{"formula": "ordered Ga0.8In0.2As", "sg": "I-4m2, No. 119", "xc": "r²SCAN", "remark": "without LO-TO splitting", "highest-frequency Γ mode without LO–TO splitting [1/cm]": 274}
{"formula": "Mo4CuGa", "sg": "I422, No. 97", "xc": "PET-OMat-S (machine-learned potential)", "remark": "without LO-TO splitting", "highest-frequency Γ mode without LO–TO splitting [1/cm]": 308}
{"formula": "Li3Sb", "sg": "Fm-3m, No. 225", "case": "+2.4% shear, axes [110] and [001]", "xc": "r²SCAN", "remark": "without LO-TO splitting", "highest-frequency Γ mode without LO–TO splitting [1/cm]": 353}
{"formula": "SrCuAgSnSSe3", "sg": "P1", "xc": "MACE-MPA-0 (machine-learned potential)", "remark": "without LO-TO splitting", "highest-frequency Γ mode without LO–TO splitting [1/cm]": 307}
{"formula": "B4PAs2Sb", "sg": "Pmm2, No. 25", "xc": "GGA-PBEsol", "remark": "without LO-TO splitting", "highest-frequency Γ mode without LO–TO splitting [1/cm]": 757}
{"formula": "La7In", "sg": "Fm-3m, No. 225", "case": "+4.5% axial strain along [110] at fixed cross-section", "xc": "HSE", "remark": "without LO-TO splitting", "highest-frequency Γ mode without LO–TO splitting [1/cm]": 90}
{"formula": "InGaAsSb", "sg": "Pmm2, No. 25", "case": "-4.5% axial strain along [100] at fixed cross-section", "xc": "MACE-MPA-0+D3(BJ) (machine-learned potential)", "remark": "without LO-TO splitting", "highest-frequency Γ mode without LO–TO splitting [1/cm]": 255}
{"formula": "SrNbIr2Al", "sg": "I-4m2, No. 119", "xc": "PET-MAD-S 1.6 (machine-learned potential)", "remark": "without LO-TO splitting", "highest-frequency Γ mode without LO–TO splitting [1/cm]": 309}
{"formula": "zinc-blende ZnSe", "sg": "F-43m", "measured": "highest zone-centre phonon 205 cm⁻¹ (zinc blende, powder, 300 K, Raman scattering)", "xc": "DFT-LDA", "remark": "without LO-TO splitting", "highest-frequency Γ mode without LO–TO splitting [1/cm]": 220}
{"formula": "ZrSn2S4Se2", "sg": "P3m1", "case": "at 1 GPa", "xc": "rVV10", "remark": "without LO-TO splitting", "highest-frequency Γ mode without LO–TO splitting [1/cm]": 326}
{"formula": "KRbMg3GeP4", "sg": "P2, No. 3", "case": "uniaxially strained by -2.4% along [001]", "xc": "GGA-PBEsol", "remark": "without LO-TO splitting", "highest-frequency Γ mode without LO–TO splitting [1/cm]": 374}
{"formula": "W3MoS3Se5", "sg": "P3m1", "case": "at 4.5 GPa", "xc": "GFN1-xTB (tight binding)", "remark": "without LO-TO splitting", "highest-frequency Γ mode without LO–TO splitting [1/cm]": 430}
{"formula": "CrCo2Zn", "sg": "Fm-3m, No. 225", "xc": "PET-OMat-S (machine-learned potential)", "remark": "without LO-TO splitting", "highest-frequency Γ mode without LO–TO splitting [1/cm]": 255}
{"formula": "CrB-type YSi", "sg": "Cmcm, No. 63", "case": "biaxially strained by +3% in the (100) plane", "xc": "vdW-DF3-opt2", "remark": "without LO-TO splitting", "highest-frequency Γ mode without LO–TO splitting [1/cm]": 297}
{"formula": "hcp In", "sg": "P63/mmc", "xc": "vdW-DF-C09", "remark": "without LO-TO splitting", "highest-frequency Γ mode without LO–TO splitting [1/cm]": 120}
{"formula": "NbTi2AlB", "sg": "P4/mmm, No. 123", "case": "with the lattice vectors of HfTi2AlB", "xc": "HSE", "remark": "without LO-TO splitting", "highest-frequency Γ mode without LO–TO splitting [1/cm]": 716}